Calculated properties

- Ru$_{3}$Pt$_{5}$ in Cmmm: r²SCAN volume 14.6 Å3/atom
- TiAgAl$_{3}$ in P3m1, at 20 GPa: EAM (force field) volume 15.7 Å3/atom
- IrSbP in P2$_{1}$/c: SevenNet-0 (machine-learned potential) volume 19.2 Å3/atom
- MgZnSSe in R3m, +2% biaxial strain in the (10-10) plane: SCAN volume 23.0 Å3/atom
- Pt$_{6}$InAl in P4/mmm: PBEsol volume 15.2 Å3/atom
- Nb$_{2}$Ru$_{5}$Ir in Pmmm: PBEsol volume 14.3 Å3/atom
- Pd$_{3}$Pt$_{9}$Al$_{4}$ in Amm2: SevenNet-l3i5 (machine-learned potential) volume 15.1 Å3/atom
- KBa$_{2}$O$_{6}$Br in R$\bar{3}$: r²SCAN volume 15.1 Å3/atom
- N in Cmcm, at 3 GPa: rev-vdW-DF2 volume 15.1 Å3/atom
- NbAl$_{2}$Co in I4/mmm, spins alternating (110) planes: PBEsol volume 14.4 Å3/atom
- AlF$_{2}$Br in C2/m: rev-vdW-DF2 volume 21.0 Å3/atom
- Ru$_{2}$Pt$_{4}$CoCu in C222: HSE06 (remark: doubtful) volume 14.4 Å3/atom
- TaAu$_{5}$ in Cmmm: MACE-MPA-0 (machine-learned potential) (remark: doubtful: it relaxed to a cell whose proportions differ from the given one's by over 8%) volume 18.0 Å3/atom
- VWNi$_{8}$ in Pmmm: r²SCAN volume 11.2 Å3/atom
- N-Nb$_{2}$O$_{5}$: HISS volume 13.8 Å3/atom; vs experimental value: Nb2O5 (C2/c): volume 11.91 Å³/atom (diffraction)
- K8NaLi3P4 in Imm2: PET-MAD-S 1.6 (machine-learned potential) volume 28.6 Å3/atom
- Mn$_{16}$PbGe in C2/m: AM05 volume 11.1 Å3/atom
- Mn2P in P63/mmc: r²SCAN volume 11.2 Å3/atom; vs experimental value: Mn2P (P-62m): volume 12.26 Å³/atom (diffraction)
- HfRh$_{5}$ in Cmmm, +3% biaxial strain in the (100) plane: r²SCAN volume 15.0 Å3/atom
- Ge$_{9}$Sn in I$\bar{4}$, -1.6% biaxial strain in the (001) plane: GFN1-xTB (tight binding) volume 24.5 Å3/atom
- H4MnAs3NS6 in R3, +0.75% biaxial strain in the (0001) plane: PET-OMat-S (machine-learned potential) volume 18.8 Å3/atom; vs experimental value: unstrained H4MnAs3NS6 (R3): volume 17.63 Å³/atom (93 K, diffraction)
- ZnSb$_{2}$O$_{6}$ in C2/m: LDA volume 12.0 Å3/atom; vs experimental value: ZnSb2O6 (P42/mnm): volume 11.19 Å³/atom (diffraction)
- Mg$_{2}$La$_{2}$Sb$_{2}$As in I4/mmm: r²SCAN volume 29.0 Å3/atom
- MoV2N in P4/nmm: r²SCAN volume 11.6 Å3/atom